formula & space group & system & experiment & functional & calculated direct gap E_g,dir [eV] \\
\hline
Ca2TeI2 & R-3m & on the lattice of Sr2TeI2 & - & PBE0+SOC & 4.515 \\
rhombohedral O9 Se4 & R-3 & under biaxial strain of -3% in the (0001) plane, other dimensions fixed & - & DD-PBE0 & 3.575 \\
MgCd2SeTe2 & Cm & at 2 GPa & - & hybrid DFT (HSE06) & 2.055 \\
tetragonal Al1 In1 P2 & P-4m2 & biaxially strained by +1% in the (110) plane & Al0.5In0.5P (alloy, F-43m): smallest direct gap = 2.69 eV (film, 5 K) & DD-RSH-CAM & 2.315 \\
rhombohedral Al1 Ga1 Sb5 Y3 & R3m & - & - & HSEsol+SOC & 0.556 \\
Zn2PBr & I-42d & -1.5% uniaxial strain along [001] & - & PBEsol+U & 1.889 \\
rhombohedral Be1 Hg3 S3 Te1 & R3m & uniaxial [1-100] strain of -1.6% & - & DFT-LDA & 0.444 \\
trigonal Cd1 Pb2 S2 Se1 & P-3m1 & at 1 GPa & - & hybrid DFT (HSE06) & 1.275 \\
In2PbBr6 & R3 & - & - & HSE06+D3 & 2.864 \\
tetragonal K1 Li1 O4 S1 & I-4 & - & - & DD-RSH-CAM & 10.86 \\
In2O3 & Pbcn & - & In2O3 (Ia-3): optical gap = 3.75 eV (direct, undoped) & optB86b-vdW & 1.005 \\
tetragonal Cd1 Hg2 Se5 Zn2 & I-4m2 & - & - & GW (G0W0 from r2SCAN) & 0.829 \\